Calculated properties

Sb2Se3 (space group Pnma), (100) in-plane biaxial strain of -1%
functional: PBE+D3(BJ)
volume: 26.1 Å³/atom
measured: unstrained Sb2Se3 (Pnma): volume 26.92 Å³/atom (diffraction)

CrSb2 (space group Fdd2), (010) in-plane biaxial strain of -3%
functional: PBE
net magnetic moment: 0.00 μB/atom
measured: unstrained CrSb2 (I4/mcm): saturation moment per atom 0.4 μB (saturation moment)

PtSe2, sheet, +1.5% biaxial strain in its plane
functional: PBEsol
mean distance to the nearest neighbour: 2.508 Å
height between the outermost atoms: 2.530 Å
shortest distance from Pt to its first shell of neighbours: 2.508 Å
longest distance from Pt to its first shell of neighbours: 2.508 Å

cubic Laves phase Al2Y, (001) biaxial strain, ε∥ = +1%, ε⊥ = 0
functional: PBE
remark: without LO-TO splitting
highest zone-center phonon frequency: 369 cm-1

Bi (space group P4/nmm)
functional: LDA
remark: doubtful
density of states within about 0.4 eV of the Fermi level: 0.545 states/eV per atom

Zn4Sn2SiGeN8 (space group P1), -2% biaxial strain in the (001) plane
functional: PBE
mean electron effective mass: 0.16 m_e

Sc3SbSe3Te3 (space group Pm)
functional: PBE+D3(BJ)
mean distance from the Sc site to its 6 nearest neighbours: 2.849 Å

alpha-OTi, (001) in-plane biaxial strain of -2%
functional: PBE
remark: doubtful: the average over energy may be far from the value at the Fermi level itself, and can even change the other way
density of states within about 0.2 eV of the Fermi level: 0.337 states/eV per atom

HfPtSi (space group F-43m), in the TiPtSi lattice
functional: PBE
static dielectric constant: 17.7

BaHgO2 (space group R-3m), +0.8% uniaxial strain along [1-100]
functional: HSE06@PBE
computed band gap: 3.82 eV

CW (space group P63mc), (0001) in-plane biaxial strain of -2%
functional: TPSS
density of states within about 0.2 eV of the Fermi level: 0.411 states/eV per atom

AlO3Y (space group Imma)
functional: B3LYP+D3(BJ)-ATM
computed smallest direct gap: 6.453 eV

bcc Fe
functional: r2SCAN
density of states within about 0.2 eV of the Fermi level: 0.749 states/eV per atom
mean Fermi velocity: 4.411 10⁵ m/s
spin polarisation near the Fermi level: -67.59 %
shear modulus (Hill average): 66.58 GPa
Young's modulus (Hill average): 177.7 GPa
elastic constant C11: 227.3 GPa
measured: shear modulus 82 GPa (α, 293 K), Young's modulus 211.4 GPa (bcc), C11 230 GPa (α, single crystal, 298 K)

B2LiNaO4 (space group C2)
functional: PBE
density: 2.950 g/cm³
mean distance to the nearest neighbour: 1.658 Å
lattice constant a: 6.338 Å
lattice constant b: 19.43 Å
lattice constant c: 4.476 Å
β of the conventional cell: 134.9 °

B4Cr3Ga (space group Pmmm), (001) in-plane biaxial strain of +1.2%
functional: revTPSS
volume: 8.7 Å³/atom

SnSSe, sheet
functional: LDA
remark: doubtful: the gap is so narrow that the bands may be crossed or inverted
computed band gap: 0.08 eV